DFT results

Task: estimate the AM05 result for BiAgCa2Te4 [P2/m].
Answer: volume 30.7 Å3/atom

Task: estimate the CHGNet 0.3.0 (machine-learned potential) result for Pd2MnMg [R-3m].
Answer: volume 15.6 Å3/atom

Q: What does DFT-r2SCAN give for TaScSr2O6 [P4/mmm] (+0.5% uniaxial deformation along [001])?
A: The volume is 13.4 Å3/atom.

Task: estimate the PET-OMat-S (machine-learned potential) result for Pb2GaIn9 [P4/mmm] ((010) plane strained biaxially by +0.5%).
Answer: volume 27.6 Å3/atom

Task: estimate the vdW-DF2 result for C4H12I6O4Ta2 [P-1].
Answer: volume 18.7 Å3/atom

Task: estimate the AM05 result for CoRhIrV [Pmmm] (at 8 gigapascals).
Answer: volume 12.1 Å3/atom

Task: estimate the DFT-PBEsol result for Ag5HfMg4 [P4/mmm].
Answer: volume 17.9 Å3/atom

Task: estimate the PET-OMat-S (machine-learned potential) result for Nb2SN [P63/mmc].
Answer: volume 14.1 Å3/atom

Task: estimate the PET-OMat-S (machine-learned potential) result for Nb5Mn [P4/mmm] (+1% uniaxial strain along [100]).
Answer: volume 17.1 Å3/atom

Task: estimate the rev-vdW-DF2 result for VMo2TaO8 [P3m1].
Answer: volume 11.5 Å3/atom

Q: What does r2SCAN+D3(BJ) give for Bi4Te4SeS [P2/m] (-0.75% uniaxial deformation along [010])?
A: The volume is 32.3 Å3/atom.

Task: estimate the DFT-PBEsol result for MnMg7O8 [P4/mmm].
Answer: volume 9.5 Å3/atom

Q: What does DFT-PBEsol give for Al3BAs3Sb [Amm2]?
A: The volume is 21.8 Å3/atom.

Task: estimate the WC result for NbBiBa2O6 [C2/m].
Answer: volume 15.7 Å3/atom

Task: estimate the DFT-PBEsol result for Hf3Mo2C2N3 [R3m].
Answer: volume 11.2 Å3/atom

Task: estimate the DFT-r2SCAN result for Ni3AlGa2 [P4/mmm] (at 2.5 GPa).
Answer: volume 11.7 Å3/atom

Q: What does optB88-vdW give for Ni2Co3 [P4/mmm]?
A: The volume is 10.8 Å3/atom.

Task: estimate the spline MEAM (force field) result for Mo [Im-3m] (+2.4% uniaxial deformation along [001]).
Answer: volume 16.1 Å3/atom
When unstrained Mo (Im-3m) is measured, the volume is 15.58 Å³/atom (diffraction).

Q: What does DFT-PBEsol give for CsTaH6 [R-3]?
A: The volume is 26.9 Å3/atom.

Q: What does SevenNet-0 (machine-learned potential) give for KCN5O2 [Cc]?
A: The volume is 15.8 Å3/atom.

Task: estimate the PET-OMAD-S (machine-learned potential) result for Sc2PdCu [P4/mmm].
Answer: volume 17.0 Å3/atom

Task: estimate the DFT-r2SCAN result for Al2CuMo [P4/mmm] ((100) plane strained biaxially by +1.2%).
Answer: volume 14.0 Å3/atom

Q: What does PET-OMat-S (machine-learned potential) give for Al3Ga2BN6 [R3]?
A: The volume is 10.1 Å3/atom.

Task: estimate the DFT-PBEsol result for Zn3Cu2Mn3 [Immm].
Answer: volume 12.5 Å3/atom

Task: estimate the DFT-PBEsol result for Ru3NbO8 [C2/m] (at 5 gigapascals).
Answer: volume 10.5 Å3/atom

Q: What does PET-OMat-S (machine-learned potential) give for Cu4AgRh3 [P2/m]?
A: The volume is 13.5 Å3/atom.

Task: estimate the GFN1-xTB (tight binding) result for ramsdellite TiO2 [Pnma] (-1.2% uniaxial deformation along [001]).
Answer: volume 9.8 Å3/atom
As measured, unstrained TiO2 (Pnma) has a volume of 11.43 Å³/atom (diffraction).

Q: What does MACE-MPA-0 (machine-learned potential) give for Pd3ZrGe4 [Pm] (remark: doubtful: it relaxed to a cell whose proportions differ from the given one's by over 8%)?
A: The volume is 17.6 Å3/atom.

Q: What does r2SCAN+D3(BJ) give for C18H14O2Se2 [P-1] (at 4 gigapascals)?
A: The volume is 8.9 Å3/atom.

Task: estimate the DFT-HSE06 result for Mg4CaSrO6 [C2/m] ((001) plane strained biaxially by +0.5%).
Answer: volume 11.9 Å3/atom

Task: estimate the DFT-PBEsol result for Pt3V2 [Immm] (at 3 gigapascals).
Answer: volume 13.9 Å3/atom

Task: estimate the DFT-PBEsol result for Ti2ScSrBa2O9 [P-3m1].
Answer: volume 12.9 Å3/atom